Ti2IrPdSi4 in Pm
functional: PET-OMat-S (machine-learned potential)
GH: 41.70 GPa
Young's modulus (Voigt–Reuss–Hill average): 114.7 GPa

sodalite-type MgO
functional: PET-MAD-S 1.6 (machine-learned potential)
GH: 33.92 GPa
Young's modulus (Voigt–Reuss–Hill average): 91.37 GPa
total energy with respect to the NaCl-type structure: 206.6 meV per atom
experiment: MgO (Fm-3m): Young's modulus = 303.4 GPa (ceramic); MgO (rock salt, Fm-3m): shear modulus = 130 GPa (293 K)

Bi₂O₂Te in I4/mmm, no. 139, lattice fixed to that of Bi₂O₂Se
functional: GGA-PBEsol
GH: 53.11 GPa
Young's modulus (Voigt–Reuss–Hill average): 138.7 GPa
elastic stiffness c11: 191.3 GPa
elastic stiffness c12: 117.1 GPa
elastic stiffness c13: 83.25 GPa
elastic stiffness c33: 144.0 GPa

B3 AlP
functional: TPSS
GH: 48.28 GPa
Young's modulus (Voigt–Reuss–Hill average): 122.0 GPa
elastic stiffness c11: 129.2 GPa
elastic stiffness c12: 64.13 GPa
elastic stiffness c44: 62.92 GPa

FeMn₂O₃ in P3̄m1, no. 164
functional: SevenNet-l3i5 (machine-learned potential)
GH: 33.76 GPa
Young's modulus (Voigt–Reuss–Hill average): 95.38 GPa
elastic stiffness c11: 246.1 GPa
elastic stiffness c12: 159.6 GPa
elastic stiffness c13: 144.5 GPa
elastic stiffness c33: 243.9 GPa

NbInBa₄O₈ in C2/m, no. 12
functional: MACE-MPA-0 (machine-learned potential)
GH: 47.28 GPa
Young's modulus (Voigt–Reuss–Hill average): 121.9 GPa
Poisson's ratio νH in the Hill approximation: 0.289
polycrystalline longitudinal sound velocity: 5.120 km/s
transverse acoustic velocity vT in polycrystalline form: 2.790 km/s
elastic Debye temperature θD: 358.4 K

In₂HgAs₂Br₂ in C2, no. 5
functional: MACE-MPA-0 (machine-learned potential)
remark: doubtful: it relaxed to a cell whose proportions differ from the given one's by over 8%
GH: 5.48 GPa
Young's modulus (Voigt–Reuss–Hill average): 14.30 GPa
Poisson's ratio νH in the Hill approximation: 0.305
polycrystalline longitudinal sound velocity: 1.957 km/s
transverse acoustic velocity vT in polycrystalline form: 1.037 km/s
elastic Debye temperature θD: 106.1 K

MgKBO₃ in P6₃/mmc, no. 194
functional: MACE-MPA-0 (machine-learned potential)
GH: 38.76 GPa
Young's modulus (Voigt–Reuss–Hill average): 102.1 GPa
Poisson's ratio νH in the Hill approximation: 0.318

Sc₃BePS₄ in P4̄3m, no. 215
functional: PET-OMat-S (machine-learned potential)
GH: 4.52 GPa
Young's modulus (Voigt–Reuss–Hill average): 13.29 GPa
elastic stiffness c11: 83.27 GPa
elastic stiffness c12: 72.57 GPa
elastic stiffness c44: 4.03 GPa

W₂NbCN₂ in P3m1, no. 156
functional: PET-OMat-S (machine-learned potential)
GH: 31.85 GPa
Young's modulus (Voigt–Reuss–Hill average): 91.70 GPa
elastic stiffness c11: 288.9 GPa
elastic stiffness c12: 205.2 GPa
elastic stiffness c13: 210.2 GPa
elastic stiffness c33: 530.3 GPa

rutile HfO₂
functional: GGA-PBE
GH: 104.4 GPa
Young's modulus (Voigt–Reuss–Hill average): 269.3 GPa
elastic stiffness c11: 269.1 GPa
elastic stiffness c12: 183.8 GPa
elastic stiffness c13: 144.3 GPa
experiment: HfO2 (P21/c): shear modulus = 109.2 GPa (powder, sonic resonance at room temperature); HfO2 (phase not stated): Young's modulus = 220 GPa

TaGe in P6₃/mmc, no. 194
functional: MACE-MPA-0 (machine-learned potential)
GH: 15.92 GPa
Young's modulus (Voigt–Reuss–Hill average): 45.66 GPa

MoB₂ in P6₃/mmc, no. 194
functional: SevenNet-0 (machine-learned potential)
GH: 118.7 GPa
Young's modulus (Voigt–Reuss–Hill average): 315.7 GPa
elastic stiffness c11: 470.7 GPa
elastic stiffness c12: 214.0 GPa
elastic stiffness c13: 217.2 GPa
elastic stiffness c33: 553.6 GPa
experiment: MoB2 (phase not stated): Young's modulus = 569 GPa

BiLa in Fm3̄m, no. 225
functional: PET-OMat-S (machine-learned potential)
GH: 22.64 GPa
Young's modulus (Voigt–Reuss–Hill average): 58.41 GPa
elastic stiffness c11: 111.0 GPa
elastic stiffness c12: 14.09 GPa
elastic stiffness c44: 12.84 GPa

Bi₂LiNaO₆ in R3, no. 146
functional: MACE-MPA-0 (machine-learned potential)
GH: 20.82 GPa
Young's modulus (Voigt–Reuss–Hill average): 54.03 GPa
elastic stiffness c11: 146.5 GPa
elastic stiffness c12: 67.64 GPa
elastic stiffness c13: 12.44 GPa
elastic stiffness c33: 36.73 GPa

Nb₄BiAgO₁₂ in P1̄, no. 2
functional: SevenNet-0 (machine-learned potential)
GH: 17.11 GPa
Young's modulus (Voigt–Reuss–Hill average): 45.40 GPa

HgZn3SeSTe2 in Cm
functional: Stillinger-Weber (force field)
GH: 25.85 GPa
Young's modulus (Voigt–Reuss–Hill average): 68.77 GPa
Poisson's ratio νH in the Hill approximation: 0.330
polycrystalline longitudinal sound velocity: 4.094 km/s
transverse acoustic velocity vT in polycrystalline form: 2.061 km/s
elastic Debye temperature θD: 232.2 K

diamond-cubic Ge in Fd3̄m, no. 227
functional: GGA-PBEsol
GH: 47.71 GPa
Young's modulus (Voigt–Reuss–Hill average): 115.7 GPa
elastic stiffness c11: 114.1 GPa
elastic stiffness c12: 43.64 GPa
elastic stiffness c44: 58.45 GPa
Poisson's ratio νH in the Hill approximation: 0.213
experiment: shear modulus = 55 GPa (polycrystal, 298 K), Young's modulus = 138 GPa, C11 = 128.35 GPa (single crystal, 298 K), C12 = 49.23 GPa, C44 = 67 GPa (diamond, single crystal), Poisson's ratio = 0.278 (cubic)

rock salt SnS in Fm3̄m, no. 225
functional: r²SCAN
GH: 33.32 GPa
Young's modulus (Voigt–Reuss–Hill average): 84.04 GPa
elastic stiffness c11: 143.5 GPa
elastic stiffness c12: 16.17 GPa
elastic stiffness c44: 20.94 GPa
Poisson's ratio νH in the Hill approximation: 0.261
experiment: SnS (Pnma): shear modulus = 23.1 GPa (at room temperature, from the speeds of sound, on a sintered polycrystal), Young's modulus = 39.6 GPa (ultrasonic pulse echo), Poisson's ratio = 0.37 (ultrasonic pulse echo)

MgPb₂SeTe₂ in P3̄m1, no. 164
functional: PET-OMat-S (machine-learned potential)
GH: 21.27 GPa
Young's modulus (Voigt–Reuss–Hill average): 54.68 GPa
elastic stiffness c11: 67.02 GPa
elastic stiffness c12: 26.23 GPa
elastic stiffness c13: 32.83 GPa
elastic stiffness c33: 63.88 GPa

CsHgIBr2 in P4/mmm
functional: PET-OMAD-S (machine-learned potential)
GH: 11.03 GPa
Young's modulus (Voigt–Reuss–Hill average): 28.88 GPa
elastic stiffness c11: 41.88 GPa
elastic stiffness c12: 17.83 GPa
elastic stiffness c13: 14.52 GPa
elastic stiffness c33: 50.06 GPa

PdNiGe2 in P21/m
functional: SevenNet-l3i5 (machine-learned potential)
GH: 22.98 GPa
Young's modulus (Voigt–Reuss–Hill average): 64.84 GPa

NiAl5 in Amm2
functional: EAM (force field)
remark: doubtful: it relaxed to a cell whose proportions differ from the given one's by over 8%
GH: 30.74 GPa
Young's modulus (Voigt–Reuss–Hill average): 82.52 GPa

ZnSiN₂ in P3m1, no. 156
functional: MACE-MPA-0 (machine-learned potential)
GH: 87.13 GPa
Young's modulus (Voigt–Reuss–Hill average): 222.3 GPa
elastic stiffness c11: 289.1 GPa
elastic stiffness c12: 105.1 GPa
elastic stiffness c13: 76.15 GPa
elastic stiffness c33: 401.6 GPa